When La₄Pt in P2/m is calculated with DFT-PBEsol, the mean atomic volume is 33 Å3/atom.
When Sr₂Pb in Fm3̄m is calculated with DFT (LDA), the mean atomic volume is 41 Å3/atom. As measured, Sr2Pb (Pnma) has a volume of 38.47 Å³/atom (diffraction).